FeCl<sub>2</sub> (iron(II) chloride) (R-3m, no. 166) / rev-vdW-DF2 / average DOS within approximately ±0.2 eV of the Fermi level 0.811 states/eV per atom / mean magnitude of the group velocity on the Fermi surface 1.493 10⁵ m/s / degree of spin polarisation around E<sub>F</sub> -100 % / largest local spin magnetic moment μ<sub>spin</sub> 3.499 Bohr magnetons [measured: ordered moment 4.4 μB (hexagonal, for Fe, neutron diffraction)]
27R-SiC (R3m), -2.4% biaxial strain in the (0001) plane / DFT (PBEsol) / m<sub>h</sub>* (harmonic average over directions) 0.739 m_e / ΔE vs. the undeformed cell 23.56 meV/atom / average in-plane stress (tensile positive) -15.81 GPa [measured: unstrained SiC (α, P63mc): hole mass 1 m_e (weighted average)]
α-quartz silicon dioxide, at p = 5 GPa / DFT (PBE) / cell volume per atom 11.9 Å3/atom [measured: SiO2 (P3221) at ambient pressure: volume 12.54 Å³/atom (diffraction)]
NbMoAl<sub>10</sub> (R-3, no. 148), uniaxial strain ∥ [0001]: -3% / DFT (PBEsol) / average strain perpendicular to the loading direction 0.820 %
InSbSe<sub>2</sub>Te, isolated sheet, lattice parameters set to BiSbSe<sub>2</sub>Te values / HSE06 hybrid DFT / calculated minimum direct band gap 1.596 eV
Heusler NbRu<sub>2</sub>Al / PW91 / average DOS within approximately ±0.2 eV of the Fermi level 0.072 states/eV per atom
Mg<sub>14</sub>AlSb (P-6m2, no. 187), ε<sub>biax</sub> = -3.6% in the (10-10) plane / r2SCAN meta-GGA / average DOS within approximately ±0.4 eV of the Fermi level 0.346 states/eV per atom
ordered Sn<sub>0.25</sub>Si<sub>0.75</sub> (P-4m2, no. 115), ε = +2.25% along [110], all other strain components zero / GW (G0W0 from PBE) / calculated energy gap 0.60 eV
HfZr<sub>2</sub>S<sub>6</sub>, isolated sheet, in-plane uniaxial ε = +1.5%, ⊥ shortest lattice translation / HSE06@PBE / conduction band minimum below the vacuum level 4.79 eV
ZnSnO3 (C2/m) / SevenNet-l3i5 (machine-learned potential) / arithmetic mean of the Voigt and Reuss shear moduli 30.65 GPa / Young's modulus (Voigt–Reuss–Hill average) 80.57 GPa / VRH Poisson's ratio 0.314 / aggregate compressional wave velocity V<sub>P</sub> 4.579 km s⁻¹ / shear sound speed (polycrystalline) 2.384 km s⁻¹ / θ<sub>D</sub> from the mean sound velocity 327.3 K
ordered Ga<sub>0.75</sub>Al<sub>0.25</sub>N (P-43m, no. 215), ε<sub>biax</sub> = +3% in the (110) plane / HSE06@PBE / calculated minimum direct band gap 3.240 eV [measured: Ga0.75Al0.25N (alloy, P63mc): band gap 3.95 eV (film, 106 nm, 300 K, spectroscopic ellipsometry)]
TaVWN<sub>3</sub> (Amm2, no. 38) / PET-OMAD-S (machine-learned potential) / arithmetic mean of the Voigt and Reuss shear moduli 191.8 GPa / Young's modulus (Voigt–Reuss–Hill average) 482.1 GPa / VRH Poisson's ratio 0.257 / aggregate compressional wave velocity V<sub>P</sub> 6.718 km s⁻¹ / shear sound speed (polycrystalline) 3.842 km s⁻¹ / θ<sub>D</sub> from the mean sound velocity 594.9 K
BaCdBiF (P4/nmm, no. 129) / HSE06@PBE / calculated minimum direct band gap 0.721 eV
LiTi<sub>3</sub>S<sub>6</sub> (P-3m1, no. 164), ε<sub>biax</sub> = +1% in the (0001) plane / PBE+D3(BJ) / cell volume per atom 17.1 Å3/atom
ordered Cd<sub>0.5</sub>Zn<sub>0.5</sub>Te (P3m1, no. 156), ε = +1.6% along [1-100], all other strain components zero / HSE06@PBE / calculated energy gap 1.49 eV
FeCoPt<sub>2</sub>B<sub>4</sub> (Pm, no. 6), ε<sub>biax</sub> = +0.8% in the (100) plane / DFT-LDA / a-axis length 3.790 Å / b lattice parameter 3.044 Å / cell length c 6.347 Å / crystallographic density D<sub>x</sub> 12.43 g/cc / mean distance to the closest neighbouring atom 1.944 Å / minimum first-shell coordination distance d<sub>min</sub> of B 1.808 Å